Calculated properties

## GaSb6P2As5 (R3m)
DFT (PBEsol) results
volume: 27 Å³ per atom

## cubic GeAs<sub>2</sub> (No. 205)
r2SCAN meta-GGA results
volume: 21 Å³ per atom

## V2Ag (Fmmm)
HSE06 hybrid DFT results
volume: 15 Å³ per atom

## orthorhombic vanadium molybdenum oxide (V<sub>2</sub>MoO<sub>8</sub>) (No. 35), +2% uniaxial strain along [001]
DFT (PBEsol) results
volume: 13 Å³ per atom
observed: unstrained V2MoO8 (Cmm2): volume = 13.18 Å³/atom (diffraction)

## CsRb3Na4Se2Te2 (I4mm)
r2SCAN meta-GGA results
volume: 35 Å³ per atom

## tetragonal EuRhGa intermetallic (No. 129)
DFT (PBEsol) results
volume: 21 Å³ per atom

## hexagonal Ti<sub>6</sub>PtSn<sub>2</sub> intermetallic (No. 189)
DFT (PBEsol) results
volume: 18 Å³ per atom

## tetragonal SrPb<sub>4</sub> intermetallic (No. 139)
r2SCAN+rVV10 results
volume: 35 Å³ per atom